Calculated properties

1. O3-NaTiO2 [R-3m]: r2SCAN volume 10.6 Å³ per atom
2. Cu2CdTiSeS3 [Cm]: r2SCAN volume 20.8 Å³ per atom
3. dehydrated dioptase (CuSiO3): r2SCAN volume 15.6 Å³ per atom [expt.: volume 15.50 Å³/atom (diffraction)]
4. SiPN3 [P21]: r2SCAN volume 11.2 Å³ per atom
5. NaInTe2 [Ibam]: r2SCAN+rVV10 volume 30.9 Å³ per atom [expt.: NaInTe2 (I4/mcm): volume 31.53 Å³/atom (diffraction)]
6. Li2CoTi4O4(PO4)4 [P1]: r2SCAN+U volume 11.1 Å³ per atom
7. Ca2Ni2Zn [Immm]: r2SCAN+rVV10 volume 18.6 Å³ per atom
8. SrCa2WN4 [Pbca]: r2SCAN volume 16.7 Å³ per atom [expt.: volume 16.82 Å³/atom (diffraction)]
9. Rb4AuO4 [I4/m]: r2SCAN volume 21.1 Å³ per atom
10. YCu3S3 [R-3]: r2SCAN volume 17.5 Å³ per atom
11. NaCl-type BaS: HSE06 volume 32.9 Å³ per atom [expt.: volume 32.58 Å³/atom (diffraction)]
12. HgCdTe2 [I-42d]: r2SCAN volume 35.3 Å³ per atom
13. Sc6Ga2O [P-3m1]: r2SCAN+rVV10 volume 18.4 Å³ per atom
14. Mg11Cu4In9 [Cmmm]: r2SCAN volume 20.4 Å³ per atom
15. In3GaP4 [P-43m]: r2SCAN+rVV10 volume 24.0 Å³ per atom
16. Ba6Al2O9 [I4/m]: r2SCAN volume 17.7 Å³ per atom
17. MnAl7Ru8O32 [P-1]: HSE06 volume 9.7 Å³ per atom
18. CaBi2O6 [P-31m]: r2SCAN volume 14.7 Å³ per atom
19. Zn16O15Se [Cm]: r2SCAN volume 12.3 Å³ per atom
20. BaPd2Zn3 [Cmcm]: r2SCAN+rVV10 volume 19.6 Å³ per atom
21. Mg2In2Te5 [P-3m1]: HSE06 volume 33.7 Å³ per atom
22. Y3BiS6 [P21/m]: r2SCAN volume 24.0 Å³ per atom
23. Zr3Rh [I-42m], without spin polarization: r2SCAN volume 20.6 Å³ per atom
24. Co20Ga3B6 [Fm-3m]: r2SCAN volume 9.7 Å³ per atom
25. ScCu4Sn [F-43m]: r2SCAN volume 14.5 Å³ per atom
26. La3InTe6 [Cmc21]: r2SCAN+rVV10 volume 36.6 Å³ per atom
27. CaZrP2 [I41/amd]: r2SCAN volume 21.0 Å³ per atom
28. La2Pt4ZnSi3 [P-4m2]: r2SCAN+rVV10 volume 18.3 Å³ per atom
29. Zn3TeS2 [Cc]: r2SCAN+rVV10 volume 22.0 Å³ per atom
30. ZrTaAs [I4/mmm]: r2SCAN volume 18.4 Å³ per atom
31. ZrTi7O16 [P1]: r2SCANh volume 10.9 Å³ per atom
32. Zn15Ti16SnO48 [R3]: r2SCANh volume 10.3 Å³ per atom